First-principles data

Calculations on monoclinic CdZnMo$_{2}$O$_{8}$ [P2, monoclinic] with PBEsol (remark: doubtful) yield a direction-averaged hole mass m$_{h}$ (harmonic mean) of 1.779 m0.

With r²SCAN+D3(BJ), we obtain for a neutral Hf vacancy in HfTiSe4 [P-3m1] (24-atom cell, from the pure elements) an E$_{form}$ of 7.79 eV.

With LDA, we obtain for the (010) surface of monoclinic Ni$_{2}$PI [Cm, monoclinic] (3.7 Å film) a workfunction of 4.87 eV.

With r2SCAN, we obtain for SnO2 [P3221] a calculated band gap of 2.33 eV. As measured, SnO2 (rutile, P42/mnm) has a band gap of 3.7 eV (0 K).

Calculations on N substituting for S (next to 3 Pt) in SnPtS2Se2 [P3m1] (1 in 8) with revTPSS yield a net spin magnetic moment per cell of 1 Bohr magnetons and a largest local spin magnetic moment μ$_{spin}$ of 0.537 Bohr magnetons.

With HSE06, we obtain for the (001) surface of anatase HfO2 [I41/amd] (13.2 Å film) an electron affinity of 1.89 eV. Measurements on HfO2 (phase not stated) find an electron affinity of 2.7 eV.

With PBE+D3(BJ), we obtain for the In$_{Sn}$ defect in rhombohedral CdSnO$_{3}$ [R32, rhombohedral] (1 in 6) a net spin magnetic moment per cell of 0.999 Bohr magnetons and a largest local spin magnetic moment μ$_{spin}$ of 0.142 Bohr magnetons.

Calculations on the (110) surface of chalcopyrite-type ZnSnSb$_{2}$ (6.7 Å film) with rev-vdW-DF2 yield a workfunction of 4.70 eV.

With PBEsol, we obtain for the (100) surface of monoclinic Cu$_{3}$In$_{2}$AlO$_{6}$ [C2/m, monoclinic] (21.1 Å film) a surface energy per unit area of 1.79 J m-2.

With rev-vdW-DF2, we obtain for 1T-TiSe$_{2}$ [P-3m1, trigonal] a density of electronic states g(E) within roughly 0.2 eV on either side of the Fermi level of 0.339 states/eV per atom and a ⟨v$_{F}$⟩ of 3.748 10⁵ m/s.

Calculations on the neutral Co$_{i}$ defect in tetragonal WCoSi$_{4}$ [P4/mmm, tetragonal] (24-atom cell, from the pure elements) with MACE-MPA-0 (machine-learned potential) yield an E$_{form}$ of -0.31 eV.

With PBEsol, we obtain for MgZnIn4O8 [F-43m] a bulk modulus B$_{0}$ of 147 GPa.

With RPBE, we obtain for the (11-20) surface of trigonal AlB$_{2}$P$_{3}$ [P3m1, trigonal] (3.4 Å film) an electron affinity of 3.87 eV.

With LDA, we obtain for the (100) surface of orthorhombic MgZn$_{4}$S$_{5}$ [Imm2, orthorhombic] (5.7 Å film) (remark: doubtful: it includes the strain energy of another functional's geometry) a surface energy per unit area of 0.76 J m-2.

Calculations on the (001) surface of rock-salt InP [Fm-3m] (11.1 Å film) with PBE yield a ⟨d$_{NN}$⟩ of 2.721 angstrom, a vertical distance between the film's topmost and bottommost nuclei of 8.366 angstrom and a separation of the closest pair of atoms of 2.714 angstrom.

Calculations on Nb5V2 [C2/m] with PET-OMat-S (machine-learned potential) yield a G$_{VRH}$ of 16.24 GPa and a Young's modulus (Voigt–Reuss–Hill average) of 47.20 GPa.

Calculations on a two-dimensional (2D) nanosheet of monoclinic Ge$_{2}$SeTe [P2$_{1}$/m, monoclinic] (1 layer) with rev-vdW-DF2 (remark: doubtful) yield a m$_{e}$* of 0.36 m0.

Calculations on a (10-10) surface slab of BN (about 9 Å thick) with PBEsol yield a valence band maximum below the vacuum level of 6.41 eV.

Calculations on the (100) surface of tetragonal Cd$_{4}$HgTe$_{5}$ [I-4, tetragonal] (20.5 Å film) with RPBE yield a valence band maximum below the vacuum level of 4.87 eV.

With LDA, we obtain for the (101) surface of tetragonal Mg$_{4}$SiGe [P4/mmm, tetragonal] (14.5 Å film) an electron affinity of 3.15 eV.

Calculations on the (100) surface of orthorhombic OsB$_{2}$ [Pmmn, orthorhombic] (4.3 Å film) with PBE (remark: doubtful: it includes the strain energy of another functional's geometry) yield a surface energy per unit area of 2.74 J m-2.

With PBE, we obtain for a two-dimensional (2D) nanosheet of monoclinic Nb$_{2}$O$_{5}$ [P2$_{1}$/m, monoclinic] (2 layers) (remark: doubtful) a direction-averaged hole mass m$_{h}$ (harmonic mean) of 4.304 m0.

With PBE, we obtain for the (11-20) surface of wurtzite InSb [P6$_{3}$mc, hexagonal] (4.5 Å film) an electron affinity of 3.58 eV. Experimentally, InSb (cubic, F-43m) has an electron affinity of 4.59 eV.

Calculations on the (100) surface of ScCu3 [I4/mmm] (5.9 Å film) with PET-OMat-S (machine-learned potential) yield a surface energy per unit area of 1.37 J m-2.

Calculations on the (11-20) surface of CdZn4S5 [R3m] (5.8 Å film) with LDA (remark: doubtful: it includes the strain energy of another functional's geometry) yield a surface energy per unit area of 0.68 J m-2.

Calculations on the (010) surface of orthorhombic Cd$_{2}$SiO$_{4}$ [Pbam, orthorhombic] (4.9 Å film) with HSE06+D4 yield a valence band maximum below the vacuum level of 5.50 eV.

With PBEsol, we obtain for the (0001) surface of hexagonal MoRu$_{3}$ [P6$_{3}$/mmc, hexagonal] (6.5 Å film) a workfunction of 4.96 eV.

Calculations on the neutral Vac$_{Mn}$ defect in monoclinic CdMnSe$_{2}$ [Cm, monoclinic] (32-atom cell) with r2SCAN (remark: doubtful: the moment doesn't fit the electron count, so bands are partly filled on this k-mesh) yield a net spin magnetic moment per cell of 5.333 Bohr magnetons and a largest local spin magnetic moment μ$_{spin}$ of 4.298 Bohr magnetons.

Calculations on a sheet of α-GeSe [Pnma] (1 layer) with HSE06@PBE yield an electron affinity of 3.14 eV. Experiment gives GeSe (Pnma) an electron affinity of 4.27 eV (ionisation energy less the band gap).

With LDA, we obtain for tetragonal CsKCl$_{2}$ [P4/mmm, tetragonal] a calculated band gap of 4.65 eV.

With r²SCAN+rVV10, we obtain for YPd2Sb2 [P4/nmm] a density of electronic states g(E) within roughly 0.2 eV on either side of the Fermi level of 0.503 states/eV per atom.

Calculations on the (100) surface of orthorhombic TiAl$_{2}$ [Cmmm, orthorhombic] (3.9 Å film) with PBE yield a calculated band gap of 0.00 eV.